| crystal | space group | system | experiment | functional | result |
|---|---|---|---|---|---|
| Sn2GeC5 | Amm2 | - | - | DFT (PBEsol) | formation energy 1.09 eV per atom |
| Cu2CdGeS4 | C2 | - | Cu2CdGeS4 (Pmn21): volume = 19.85 Å³/atom (diffraction) | r2SCAN meta-GGA | volume 19.9 Å³ per atom |
| NaLiB2C2 | P-6m2 | [0001] axis strained uniaxially by +3% | - | r2SCAN meta-GGA | uniaxial stress, positive in tension 6.135 GPa |
| Mo3VSe8 | P-6m2 | - | - | rMS-RPBEl | largest spin moment on one atom 1.069 μB |